{"formula": "monoclinic Ga₄NbO₈", "sg": "No. 12", "xc": "r2SCAN", "bulk modulus [GPa]": 165}
{"formula": "hexagonal cesium magnesium iodide", "sg": "No. 194", "xc": "r²SCAN+rVV10", "bulk modulus [GPa]": 15}
{"formula": "orthorhombic MnNiAs", "sg": "No. 62", "xc": "r2SCAN", "bulk modulus [GPa]": 125}
{"formula": "hexagonal Er₂Os₃Ir", "sg": "No. 194", "xc": "r2SCAN", "bulk modulus [GPa]": 229}
{"formula": "rhombohedral silver chromium diselenide", "sg": "No. 160", "xc": "r²SCAN+rVV10", "bulk modulus [GPa]": 75, "observed": "bulk modulus 57.8 GPa (roughly, at room temperature, from ultrasonic speeds of sound)"}
{"formula": "FeCo3", "sg": "Fm-3m", "xc": "r2SCAN", "bulk modulus [GPa]": 204}
{"formula": "orthorhombic Rb₂AgNbSe₄", "sg": "No. 70", "xc": "r²SCAN+rVV10", "bulk modulus [GPa]": 20}
{"formula": "Hg3Ga2S6", "sg": "R3", "xc": "r²SCAN+rVV10", "bulk modulus [GPa]": 42}
{"formula": "FeRh5Al6", "sg": "P-3m1", "xc": "r2SCAN", "bulk modulus [GPa]": 205}
{"formula": "orthorhombic CaIn₂Cl₄", "sg": "No. 55", "xc": "r2SCAN", "bulk modulus [GPa]": 11}
{"formula": "antiperovskite Ca₃SbN", "xc": "r²SCAN+rVV10", "bulk modulus [GPa]": 64}
{"formula": "orthorhombic La₃AlO₆", "sg": "No. 36", "xc": "r²SCAN+U", "bulk modulus [GPa]": 125}